{"formula": "orthorhombic OsOCl2", "sg": "Immm, #71", "xc": "rVV10", "density of states within about 0.2 eV of the Fermi level [states/eV per atom]": 0.235, "mean Fermi velocity [10⁵ m/s]": 7.679}
{"formula": "Cs3AsO4", "sg": "P63", "case": "on the lattice of Tl3AsO4", "xc": "DD-PBE0+SOC", "theoretical band gap [eV]": 6.10}
{"formula": "NiAs-type NbS", "sg": "P63/mmc", "case": "+1.5% biaxial strain in the (10-10) plane", "observed": "unstrained NbS (P63/mmc): volume 15.42 Å³/atom (diffraction)", "xc": "LAK", "volume [Å³/atom]": 16.7}
{"formula": "tetragonal Be2MgCdSe4 (beryllium magnesium cadmium selenide)", "sg": "I-4, #82", "xc": "HSE06", "theoretical band gap [eV]": 3.33}
{"formula": "tetragonal Ag2GaBO4", "sg": "I-4, #82", "case": "-0.75% biaxial strain in the (001) plane", "xc": "HSE06", "lattice constant a [Å]": 4.858, "lattice constant c [Å]": 7.635, "density [g/cm³]": 6.640, "mean distance to the nearest neighbour [Å]": 1.755, "shortest distance from Ag to its first shell of neighbours [Å]": 2.351, "longest distance from Ag to its first shell of neighbours [Å]": 2.426}
{"formula": "triclinic Na2TlBiI4Br2", "sg": "P1, #1", "xc": "PBEsol", "remark": "without LO-TO splitting", "highest zone-center phonon [cm-1]": 152}
{"formula": "YSc2InN4", "sg": "Cmmm", "case": "+0.5% biaxial strain in the (001) plane", "xc": "sX-LDA", "theoretical band gap [eV]": 1.54}
{"formula": "tetragonal Be2CuInS4 (beryllium copper indium sulfide)", "sg": "I-42m, #121", "case": "on the lattice of Be2CuGaS4", "xc": "PBEsol", "lowest optical phonon at the zone centre (negative if imaginary) [cm⁻¹]": 111.6, "mean electronic relative permittivity": 7.043, "long-wavelength refractive index (mean over directions)": 2.654, "birefringence (extraordinary less ordinary index)": 0.021}